Calculated properties

According to DFT (PBE), ordered Hf0.5Zr0.5O2 [#115] (applied [110]–[001] shear of +2.25%) has a calculated lowest direct band-gap energy E_dir of 4.361 eV.

According to revPBE, VNaO2 [#12] has a density of states N(E) averaged over approximately E_F ± 0.4 eV of 0.515 states/eV per atom and a maximum local spin moment of 1.433 Bohr magnetons. Experimentally, VNaO2 (C2/m) has an ordered moment of 0.98 μB (powder, for V).

According to DFT (PBE), Ni2Pd2Co3 [#160] ((0001)-plane biaxial strain: -1.6%) has a density of states N(E) averaged over approximately E_F ± 0.2 eV of 1.264 states/eV per atom, a spin polarization near the Fermi level of -70.72 %, a maximum local spin moment of 1.853 Bohr magnetons, a strain-induced change in total energy of 8.034 meV atom⁻¹ and a mean in-plane stress σ_∥ (positive = tensile) of -6.838 GPa.

According to DFT (r2SCAN), defect chalcopyrite In2HgSe4 has a V/N of 29.5 A^3/atom. Experiment gives it a volume of 28.00 Å³/atom (diffraction).

According to DFT (PBE), Zr3SrBa2O9 [#164] has an electron effective mass m* of 0.50 m_e.

According to PBE+D3, ordered InSe0.5S0.5 [#31] (remark: doubtful: it includes the strain energy of another functional's geometry) has an enthalpy of formation of -0.61 eV/atom.

At the MS2 level, Heusler AlRu2Ta [#225] (under 10 GPa) shows a V/N of 13.9 A^3/atom.

According to TPSS, SbAlPAs [#31] has a calculated E_g of 0.00 eV.